Calculated properties

According to PET-OMat-S (machine-learned potential), Cd5S3Te2 (space group Imm2) has a bulk modulus of 44 GPa. According to PET-OMAD-S (machine-learned potential), Cd4HgZnS6 (space group P3m1) has a bulk modulus of 61 GPa. At the HSE06 hybrid DFT level, Pt5Li (space group P4/mmm) (with the lattice vectors of Pt5Cu) shows a bulk modulus of 134 GPa. At the PET-OMAD-S (machine-learned potential) level, MgTaCu4 (space group F-43m) shows a bulk modulus of 137 GPa. At the DFT (PBEsol) level, Ti2NbAl5 (space group I4/mmm) shows a bulk modulus of 126 GPa. Experimentally, WC (P-6m2) has a bulk modulus of 411.8 GPa (powder, synchrotron XRD in a diamond anvil cell to 50 GPa). According to r2SCAN meta-GGA, hexagonal WC (space group P-6m2) has a bulk modulus of 404 GPa. At the HSE06 hybrid DFT level, Sr2NbO4 (space group I4/mmm) shows a bulk modulus of 145 GPa. At the r2SCAN meta-GGA level, ScZrNi4Al2 (space group P-6m2) shows a bulk modulus of 143 GPa. According to MACE-MPA-0 (machine-learned potential), Pd4Cu5 (space group Immm) has a bulk modulus of 144 GPa. At the DFT (PBEsol) level, CdInBiTe (space group R3m) shows a bulk modulus of 38 GPa. According to DFT (PBEsol), LiPtSn (space group F-43m) has a bulk modulus of 89 GPa. According to r2SCAN meta-GGA, Heusler TiCu2Al has a bulk modulus of 149 GPa.